Computed values

| crystal | symmetry | case | method | volume per atom [Å³ per atom] | measured |
|---|---|---|---|---|---|
| orthorhombic CdZrO₃ | No. 62 | - | r²SCAN+D3(BJ)-ATM | 12.6 | - |
| L12 PdCu3 | Pm-3m | - | DFT (r2SCAN) | 12.4 | volume 12.56 Å³/atom (diffraction) |
| 1T-SnS₂ | - | biaxial ε∥ = -0.8%, (10-10) plane | CHGNet 0.3.0+D3(BJ) (machine-learned potential) | 22.3 | - |
| cubic TlInPd₂F₆ | No. 225 | - | DFT (r2SCAN) | 15.6 | - |
| CdCu2O3 | Pmmn | - | DFT (r2SCAN) | 11.8 | - |
| monoclinic PbMg₄S₃Se₂ | No. 12 | - | PET-OMAD-S (machine-learned potential) | 20.2 | - |
| orthorhombic In₂GaAsP₂ | No. 44 | - | DFT (LDA) | 23.8 | - |
| orthorhombic ordered Cd₀.₂Zn₀.₈Se₀.₈Te₀.₂ | No. 44 | - | r²SCAN+rVV10 | 24.6 | - |
| tetragonal SrMn₂C₂ | No. 139 | - | DFT (r2SCAN) | 13.4 | - |
| tetragonal HfPbSi₂O₈ | No. 119 | - | r²SCAN0+SOC | 10.9 | - |
| orthorhombic Rh₂Ni₂Mg₃In | No. 69 | - | PET-MAD-S 1.6 (machine-learned potential) | 14.6 | - |
| LaAgBi2 | P4/nmm | - | r²SCAN+SOC | 28.6 | - |
| rhombohedral BSe | No. 166 | biaxial ε∥ = +0.8%, (0001) plane | r²SCAN+D4 | 16.5 | - |
| tetragonal MgSO₄ | No. 82 | [001] axis strained uniaxially by +0.5% | DFT-PBEsol | 17.4 | unstrained MgSO4 (Pnma): volume 11.39 Å³/atom (300 K, diffraction) |
| tetragonal Li₂AgSO₄F | No. 111 | - | DFT (r2SCAN) | 11.8 | - |
| tetragonal GeC | No. 136 | - | SevenNet-l3i5 (machine-learned potential) | 12.7 | - |
| tetragonal MgLuNO | No. 123 | - | r²SCAN+rVV10 | 11.8 | - |
| orthorhombic Ag₂AsOF₅ | No. 44 | - | DFT (r2SCAN) | 17.0 | - |
| Cu3Si | I4/mmm | - | DFT-PBEsol | 11.5 | - |
| trigonal TaNbSi₃C₅ | No. 156 | - | hybrid DFT (HSE06) | 11.8 | - |
| rhombohedral AgBr₃ | No. 166 | - | GFN1-xTB (tight binding) | 31.5 | - |
| hexagonal HfN | No. 189 | - | SevenNet-0 (machine-learned potential) | 12.8 | HfN (Fm-3m): volume 11.53 Å³/atom (diffraction) |
| In4Te2SeS | R3m | - | r²SCAN+D3(BJ) | 31.7 | - |
| tetragonal Cs₂PbClI₄Br | No. 107 | - | DFT-PBEsol | 40.4 | - |